DFT results

* zircon-type ZrSiO$_4$: DFT (r2SCAN) calculated band gap 5.30 eV; vs expt.: band gap 7.1 eV (estimate from synchrotron-excited luminescence spectra)
* AgSn (P-3m1), fixed AgAl cell: DFT (LDA) (remark: without LO-TO splitting) highest zone-center phonon 270 cm⁻¹
* zinc-blende GaP (F-43m), -1.5% biaxial strain in the (001) plane: PBE+D3(BJ) hole mass (harmonic mean over directions) 0.218 m_e; vs expt.: unstrained GaP (F-43m): hole mass 0.6 m_e (single value)
* Heusler HfPd$_2$Al (Fm-3m): DFT-PBEsol density of states within about 0.2 eV of the Fermi level 0.588 states/eV per atom, mean Fermi velocity 4.753 10⁵ m/s
* WGeC2 (R3m): DFT-PBEsol elastic Debye temperature 448.4 K
* MoZr$_2$C$_2$N (P3m1): DFT-PBEsol density 7.560 g/cm³, mean distance to the nearest neighbour 2.235 Å, lattice constant a 3.214 Å, lattice constant c 7.769 Å, mean distance from the Mo site to its 6 nearest neighbours 2.210 Å
* Zr$_4$CN$_3$ (Pm-3m): DFT-PBEsol density 7.236 g/cm³, mean distance to the nearest neighbour 2.291 Å, lattice constant a 4.581 Å, mean distance from the Zr site to its 6 nearest neighbours 2.291 Å
* white tin (tin): DFT-PBEsol phonon-limited resistivity at 300 K 9.8 μΩ cm; vs expt.: resistivity 11.5 μΩ cm (293 K, bulk)
* cubic strontium chloride, (110) in-plane biaxial strain of +1%, no out-of-plane cell relaxation: PBE0@PBE calculated smallest direct gap 7.627 eV; vs expt.: unstrained SrCl2 (Fm-3m): band gap 7.5 eV
* PbFCl-type SrFCl: AM05 hole mass (harmonic mean over directions) 1.473 m_e
* ordered Li$_2$Te$_{0.75}$S$_{0.25}$ (Pm-3m): DFT-PBEsol volume 20.4 Å³ per atom
* zinc oxide (ZnO) (F-43m), uniaxial [110] strain of -2.4%: DFT-PBEsol calculated smallest direct gap 0.573 eV; vs expt.: unstrained ZnO (zinc blende, F-43m): band gap 3.27 eV
* L12 PdPt$_3$: DFT (r2SCAN) volume 15.2 Å³ per atom
* IrAl$_3$ (P6$_3$/mmc): RPBE density of states within about 0.2 eV of the Fermi level 0.239 states/eV per atom
* zirconia (ZrO$_2$) (P4$_2$/nmc), uniaxial [110] strain of +1%: PET-OMat-S (machine-learned potential) mean lattice thermal conductivity at 300 K 3.537 W/(m K), lattice thermal conductivity across the c axis at 300 K 3.832 W/(m K), lattice thermal conductivity along the c axis at 300 K 2.945 W/(m K), mean lattice thermal conductivity at 300 K with a single isotope of each element 3.543 W/(m K); vs expt.: unstrained ZrO2 (tetragonal, P42/nmc): thermal conductivity 2.5 W/(m K) (ceramic, 293 K, Y2O3-stabilised (Y-TZP))
* Zr2RuN (P63/mmc): DFT-PBEsol lowest optical phonon at the zone centre (negative if imaginary) 50.17 cm⁻¹, resistivity from phonons at 300 K (in the basal plane) 37.56 μΩ cm, resistivity from phonons at 300 K (along c) 55.17 μΩ cm, electron-phonon coupling constant λ 0.576, electrons' mean free path at 300 K 6.699 nm